Calculated properties

formula & symmetry & case & functional & remark & result & lab value \\
\hline
MnZn7 & R-3m & - & SevenNet-0 (machine-learned potential) & - & cell volume per atom 14.4 Å³ per atom & - \\
KLaO$_{6}$Sn$_{2}$ & #121 & (001) in-plane biaxial strain of -2% & r2SCAN & doubtful & directional harmonic mean hole mass ⟨1/m$_{h}$*⟩⁻¹ 1.511 m_e & - \\
CoP$_{2}$Ru & #11 & - & PET-OMat-S (machine-learned potential) & - & E$_{f}$ -0.56 eV/atom & - \\
O$_{8}$Pb$_{3}$SrV$_{2}$ & #38 & same cell size and shape as Ba$_{3}$SrV$_{2}$O$_{8}$ & PBEsol & - & N(E) within ~0.4 eV of E$_{F}$ 0.329 states/eV per atom; DOS spin polarization near E$_{F}$ 82.23 %; maximum spin magnetic moment on a single atom 0.891 Bohr magnetons & - \\
Pb$_{3}$Se$_{3}$SnTe & #38 & (001) in-plane biaxial strain of -2% & GFN1-xTB (tight binding) & - & strain energy E$_{s}$ 11.28 meV per atom; average in-plane normal stress (+ tensile, − compressive) -3.353 GPa & - \\
Mo$_{2}$Ta$_{3}$W$_{3}$ & #71 & - & r2SCAN & - & longest center-to-vertex distance in the Ta coordination polyhedron 2.824 Å & - \\
AlC$_{3}$Ti$_{5}$V & #160 & -0.5% [0001] uniaxial strain & r2SCAN & - & total magnetic moment per atom 0.10 μB/atom & - \\
As$_{2}$Ga$_{6}$InN$_{5}$ & #160 & - & vdW-DF-C09 & - & N(E) within ~0.4 eV of E$_{F}$ 0.109 states/eV per atom & - \\
C$_{6}$H$_{4}$S$_{4}$ & #14 & at a pressure of 6 GPa & rVV10 & - & cell volume per atom 11.1 Å³ per atom & C6H4S4 (P21/c) at ambient pressure: volume = 13.96 Å³/atom (150 K, diffraction) \\
MgSe$_{2}$Zn & #26 & - & LMBJ & - & directional harmonic mean hole mass ⟨1/m$_{h}$*⟩⁻¹ 0.610 m_e & - \\
AsB$_{2}$Sb & #156 & - & HSEsol & - & calculated electronic band gap 1.14 eV & - \\
Ta3Cr5 & Cmmm & - & OFR2 & - & N(E) within ~0.2 eV of E$_{F}$ 0.706 states/eV per atom & - \\